1. B2 In2 N1 Sb3 [P3m1, No. 156]: LDA volume 20 Å³ per atom
2. Ag1 In2 Li1 Se4 [I-4, No. 82]: AM05 volume 27 Å³ per atom
3. Mo1 N2 Nb1 Ti2 [P4mm, No. 99]: HSEsol volume 12 Å³ per atom
4. As2 Li4 Sr1 [R-3m, No. 166]: MACE-MPA-0 (machine-learned potential) volume 19 Å³ per atom
5. In2 Sn2 Te5 [Cm, No. 8]: LDA volume 30 Å³ per atom
6. GeSi3C4 [P-4m2]: PBEsol volume 11 Å³ per atom
7. Ru1 V4 W1 [Cmmm, No. 65]: PBEsol volume 13 Å³ per atom
8. Ba2 Ca1 Na3 P2 Sb1 [Amm2, No. 38]: r²SCAN+D4 volume 28 Å³ per atom
9. Ba1 Ge1 Zn1 [P4/nmm, No. 129]: PBEsol volume 25 Å³ per atom [expt.: Ba1 Ge1 Zn1 (P63/mmc): volume = 27.68 Å³/atom (diffraction)]
10. As1 Be1 Ge1 P1 [Cc, No. 9]: r2SCAN volume 19 Å³ per atom
11. Hf1 O3 Pb1 [P21/m, No. 11]: TPSS volume 15 Å³ per atom [expt.: Hf1 O3 Pb1 (Pbam): volume = 14.10 Å³/atom (100 K, diffraction)]
12. Ag1 Cd1 La4 Mg6 [Fmm2, No. 42]: HSEsol volume 27 Å³ per atom
13. Cu1 Sc1 Y1 [P4/nmm, No. 129]: MACE-MPA-0 (machine-learned potential) volume 23 Å³ per atom
14. Mg1 Pt1 Si2 Sr1 [F222, No. 22]: HSE06 volume 19 Å³ per atom
15. Hf3 Rh2 Ti1 [P4mm, No. 99]: r2SCAN volume 18 Å³ per atom
16. Pt7Sb [Fm-3m]: rMS-RPBEl volume 16 Å³ per atom